Calculated properties

## K2Fe2O3Se (C2, No. 5)
DFT-r2SCAN results
net magnetic moment: 0.00 μB per atom

## UO2Cl2 (Pnma, No. 62)
DFT-PBE results
net magnetic moment: 0.00 μB per atom

## Sr2CuNiO4 (P4/mmm, No. 123)
DFT-r2SCAN results
net magnetic moment: 0.00 μB per atom

## BaLuScO4 (C2/m, No. 12)
DFT-PBEsol results
net magnetic moment: 0.00 μB per atom

## Pr2O3 (R-3c, No. 167)
DFT-r2SCAN results
remark: 4f moments left out
net magnetic moment: 0.00 μB per atom

## MnCoAs (Pnma, No. 62)
DFT-r2SCAN results
net magnetic moment: 0.00 μB per atom

## Ba2Eu2Sb2O (I4/mmm)
DFT-PBE results
net magnetic moment: 2.00 μB per atom

## Tl3TaS4 (I-43m, No. 217)
DFT-PBE results
net magnetic moment: 0.00 μB per atom

## Ba2Pd3O4Cl2 (I4/mmm, No. 139)
DFT-r2SCAN results
remark: the magnetic order is undecided
net magnetic moment: 0.04 μB per atom

## Ti2CdB2 (P-6m2)
DFT-r2SCAN results
net magnetic moment: 0.00 μB per atom

## Mn4SnSe2 (I4/mmm, No. 139)
DFT-r2SCAN results
net magnetic moment: 0.00 μB per atom

## RbNa2Zn3As3 (P63/mmc, No. 194)
DFT-r2SCAN results
net magnetic moment: 0.00 μB per atom

## AcTh2PS4 (P212121, No. 19)
r²SCAN+rVV10 results
net magnetic moment: 0.00 μB per atom

## HgCdZn2Te4 (I-4, No. 82)
r²SCAN+rVV10 results
net magnetic moment: 0.00 μB per atom

## Tl2CdSnSe4 (I-42m, No. 121)
DFT-r2SCAN results
net magnetic moment: 0.00 μB per atom

## NbIBr3 (P-1)
r²SCAN+rVV10 results
net magnetic moment: 0.00 μB per atom

## TiFeRu2 (Fm-3m)
DFT-PBE results
net magnetic moment: 1.00 μB per atom

## FeF3 (Fd-3m)
DFT-PBE results
net magnetic moment: 0.00 μB per atom

## Tl2TiF6 (Fm-3m, No. 225)
r²SCAN+rVV10 results
net magnetic moment: 0.00 μB per atom

## Sr5Sn2P6 (Pbam, No. 55)
DFT-r2SCAN results
net magnetic moment: 0.00 μB per atom

## Cu3SbS3 (R-3, No. 148)
DFT-r2SCAN results
net magnetic moment: 0.00 μB per atom

## AgCrP2Se6 (C2, No. 5)
DFT-PBE results
net magnetic moment: 0.30 μB per atom

## Ca2MnPoO6 (P21/m, No. 11)
r²SCAN+U results
net magnetic moment: 0.00 μB per atom

## K2AgAs (Cmcm, No. 63)
HSEsol results
net magnetic moment: 0.00 μB per atom

## ZnCo(SeO3)2 (P21/c, No. 14)
r²SCAN+U results
net magnetic moment: 0.00 μB per atom

## spinel ZnCr2S4 (Fd-3m)
DFT-r2SCAN results
net magnetic moment: 0.86 μB per atom
measured: saturation moment per atom 0.8571 μB (single crystal, in a saturating field, 1.5 K, pulsed-field magnetisation)

## Pb2ZnWO6 (R3, No. 146)
DFT-HSE06 results
net magnetic moment: 0.00 μB per atom

## Cu2ZnB2S5 (P1, No. 1)
HSEsol results
net magnetic moment: 0.00 μB per atom

## ilmenite-type TiSnO3 (R-3)
r²SCANh results
net magnetic moment: 0.00 μB per atom

## RbInS2 (I-42d, No. 122)
r²SCAN+rVV10 results
net magnetic moment: 0.00 μB per atom

## TaRu3 (Fm-3m, No. 225)
DFT-r2SCAN results
net magnetic moment: 0.98 μB per atom

## Ti5Sn3 (P63/mcm, No. 193)
DFT-r2SCAN results
net magnetic moment: 0.00 μB per atom